| compound | space group | system | expt. | method | calculated electronic band gap [eV] |
|---|---|---|---|---|---|
| HfTiN2 (hafnium titanium nitride) | P-3m1 | - | - | r²SCAN | 0.00 |
| Sc3GaN4 (scandium gallium nitride) | C2/m | at p = 6 GPa | - | r²SCAN | 0.95 |
| wurtzite InP | P63mc | - | InP (P63mc): band gap = 1.42 eV (nanostructure, 300 K, photoluminescence) | GW (G0W0@PBE) | 1.06 |
| Cs3TiF7 (cesium titanium fluoride) | P4/mbm | - | - | HSE06 | 4.88 |